Simulation summary

1. Sn9Si3O16 in C222, +3% biaxial strain in the (001) plane: PET-MAD-S 1.6 (machine-learned potential) volume 15.1 Å³/atom
2. baddeleyite-type TiO₂: PET-OMAD-S (machine-learned potential) volume 9.5 Å³/atom [experimental value: volume 8.68 Å³/atom (diffraction)]
3. Sn2Re2S7Se in P3m1: PBE density of states within about 0.4 eV of the Fermi level 0.356 states/eV per atom
4. Ta₂NbPO₁₀ in Pm, using the Ta₂NbVO₁₀ cell parameters: PBE mean distance to the nearest neighbour 1.801 Å, mean distance from the P site to its 5 nearest neighbours 1.768 Å
5. lead tin phosphide (PbSnP₂) in R3m, +4.5% (0001) biaxial strain: PET-MAD-S 1.6+D3(BJ) (machine-learned potential) lowest optical phonon at the zone centre (negative if imaginary) 36.96 cm⁻¹
6. barium lanthanum niobium oxide (Ba₂LaNbO₆) in C2/m, -1.2% (001) biaxial strain: r2SCAN electron effective mass 0.82 m_e
7. SnO in Pmn21, -2% uniaxial strain along [001]: revPBE+D3(BJ) (remark: doubtful: it relaxed to a cell whose proportions differ from the given one's by over 8%) hole mass (harmonic mean over directions) 0.995 m_e, energy relative to the unstrained cell 0.560 meV/atom, uniaxial stress, positive in tension -0.750 GPa
8. KNO₂ in Imm2: MACE-MPA-0+D3(BJ) (machine-learned potential) lowest optical phonon at the zone centre (negative if imaginary) 98.21 cm⁻¹
9. wurtzite InP in P6₃mc: GW (G0W0 from PBE) calculated band gap 1.37 eV [experimental value: InP (P63mc): band gap 1.42 eV (nanostructure, 300 K, photoluminescence)]
10. CuPt-ordered Ga₂PAs in R3m: HSEsol calculated smallest direct gap 1.543 eV [experimental value: GaP0.5As0.5 (alloy, F-43m): smallest direct gap 2.04 eV (polycrystal, 1e+17 carriers per cm³, 300 K, electroreflectance)]
11. indium gallium phosphide (In₃Ga₂P₅) in I-4m2: PBE hole mass (harmonic mean over directions) 0.140 m_e
12. zinc tin oxide (ZnSnO₃) in C2/m, ε_[001] = -1.5%, uniaxial: rigid-ion Morse (force field) energy relative to the unstrained cell 1.034 meV/atom, uniaxial stress, positive in tension -1.780 GPa